Compound & Space group & Method & Result & lab value \\
\hline
alpha-quartz germanium(IV) oxide & No. 154 & r²SCAN+rVV10 & formation enthalpy -1.80 eV atom⁻¹ & formation enthalpy = -550 kJ/mol, or -1.9 eV/atom (298 K, thermochemical tables) \\
tetragonal Mn2CoZn2 & No. 139 & r2SCAN & shear modulus 67 GPa; Young's modulus 169 GPa & - \\
AgSbS2 & C2 & r²SCAN+rVV10 & total magnetic moment per atom 0.00 μB/atom & - \\
SrMoF6 & I4/m & r2SCAN & total magnetic moment per atom 0.00 μB/atom & - \\
trigonal Th2HfTe6 & No. 162 & r²SCAN+rVV10 & cell volume per atom 37.0 A^3/atom & - \\
Na6Si2O7 & C2 & r2SCAN & cell volume per atom 14.6 A^3/atom & - \\
trigonal cesium zinc orthophosphate & No. 147 & r2SCAN & cell volume per atom 16.6 A^3/atom & CsZnPO4 (Pna21): volume = 16.83 Å³/atom (diffraction) \\
tetragonal lithium orthomolybdate & No. 82 & HSE06 & theoretical minimum direct energy gap 6.03 eV; mass per unit volume 3.05 g/cc; formation energy ΔE_cp relative to the most competing phases 55 meV per atom & Li2MoO4 (R-3): density = 3.03 g/cm³ (single crystal) \\
triclinic iron thiophosphate & No. 2 & r²SCAN+rVV10 & spontaneous magnetization 0.00 T; energy by which FM order is favored over the best competing order -36 meV per magnetic atom & - \\
tetragonal KCuNiF6 & No. 129 & r²SCAN+U & total magnetic moment per atom 0.00 μB/atom & - \\
BaAg2Hg2S4 & P-1 & r²SCAN+rVV10 & theoretical E_gap 1.15 eV & - \\
HfZrRe2Tc2 & R3m & r2SCAN & formation enthalpy -0.37 eV atom⁻¹ & - \\
tetragonal YMnFeSi2 & No. 119 & r2SCAN & total magnetic moment per atom 0.00 μB/atom & - \\
orthorhombic LaMnNi4 & No. 65 & r2SCAN & highest magnetic moment on any atom 3.63 Bohr magnetons; spontaneous magnetization 0.64 T; unsigned degree of spin polarisation at E_F 46 %; energy by which FM order is favored over the best competing order 26 meV per magnetic atom & LaMnNi4 (alloy, P6/mmm): ordered moment = 3.25 μB (for Mn, 30 K, neutron powder diffraction) \\
monoclinic MgCo3O6 & No. 12 & r²SCAN+U & total magnetic moment per atom 0.00 μB/atom & - \\
orthorhombic ordered Rb1.5Na0.5Se & No. 72 & r²SCAN+rVV10 & formation enthalpy -1.25 eV atom⁻¹ & - \\
triclinic K2Fe6O11 & No. 1 & r2SCAN & cell volume per atom 13.9 A^3/atom & - \\
orthorhombic potassium scandium tetrafluoride & No. 63 & r2SCAN & cell volume per atom 16.8 A^3/atom & KScF4 (C2/m): volume = 16.71 Å³/atom (293 K, diffraction) \\
I2O5 & C2 & r²SCAN+D4 & mass per unit volume 5.40 g/cc & I2O5 (P21/c): density = 4.98 g/cm³ (298 K) \\
tetragonal Ba2NiF6 & No. 139 & r2SCAN & theoretical minimum direct energy gap 3.28 eV & - \\
rhombohedral K2FeIO6 & No. 166 & r2SCAN & cell volume per atom 13.3 A^3/atom & - \\
hexagonal AcCuP & No. 194 & r2SCAN & shear modulus 61 GPa; Young's modulus 150 GPa & - \\
rhombohedral barium nickel vanadate & No. 148 & r2SCAN & mass per unit volume 4.92 g/cc; atomization energy per atom 5.72 eV atom⁻¹ & - \\
monoclinic AlCr2SeCl5 & No. 8 & r²SCAN+rVV10 & mass per unit volume 3.04 g/cc; formation energy ΔE_cp relative to the most competing phases 106 meV per atom; atomization energy per atom 3.64 eV atom⁻¹ & - \\
CaSO4 & P-6m2 & r2SCAN & theoretical E_gap 3.32 eV & - \\
monoclinic Sr3Ni2O6 & No. 15 & r²SCAN+U & total magnetic moment per atom 0.00 μB/atom & - \\
Cs2LiVO4 & Cmc21 & r²SCAN+rVV10 & mass per unit volume 4.38 g/cc; atomization energy per atom 4.93 eV atom⁻¹ & - \\
hexagonal Ce3GeSi5 & No. 189 & PBE & mass per unit volume 5.80 g/cc; formation energy ΔE_cp relative to the most competing phases 18 meV per atom; atomization energy per atom 5.04 eV atom⁻¹; DOS at the Fermi level 1.06 per eV per atom & - \\
tetragonal potassium bromoplatinite & No. 123 & HSE06+D3 & cell volume per atom 31.6 A^3/atom & - \\
tetragonal NaMgSb & No. 129 & diffusion Monte Carlo on cohesion (with LDA's fixed nodes) & atomisation energy per atom calculated with diffusion QMC 2.36 eV atom⁻¹ & - \\
tetragonal ordered K1.5Na0.5S & No. 129 & HSEsol & total magnetic moment per atom 0.00 μB/atom & - \\
cubic Tl2HfI6 & No. 225 & HSEsol & cell volume per atom 39.2 A^3/atom & - \\